Zn5SSe2Te2 in Imm2, No. 44, -1.6% strain applied along the [100] axis by SCAN → calculated direct band gap 1.337 eV
La2YAl3O9 in Cmmm, No. 65 by mBJ → calculated direct band gap 4.007 eV
Janus SnSSe by HSE06@PBE → calculated direct band gap 2.004 eV
SnSiSSe3, sheet, biaxially strained in plane by -1.2% by HSE06 → calculated direct band gap 1.436 eV
GaB2N3 in Imm2, No. 44, biaxial ε_∥ = -0.8%, (001) plane by GGA-PBEsol → calculated direct band gap 3.106 eV
AgBO2 in I-42d by HSE06@PBE → calculated direct band gap 3.195 eV
CsKHCl in P4mm by GW (G0W0 from PBE) → calculated direct band gap 5.601 eV
PbGeCl4 in R-3m, No. 166 by GGA-PBE → calculated direct band gap 3.126 eV
RbO4Cl in F-43m by GW (G0W0 from PBE) → calculated direct band gap 8.444 eV
BN in Fm-3m by r2SCAN+rVV10 → calculated direct band gap 6.532 eV; vs experiment: BN (hexagonal (layered), P63/mmc): smallest direct gap = 6.42 eV (film, 300 K, photocurrent excitation spectroscopy)
LiPbLaHf3O9 in P3m1, No. 156 by r²SCAN → calculated direct band gap 4.164 eV
3C-silicon carbide, +2.4% strain applied along the [110] axis by PBEsol+D3(BJ) → calculated direct band gap 4.256 eV; vs experiment: unstrained SiC (cubic, F-43m): smallest direct gap = 6.0 eV (300 K)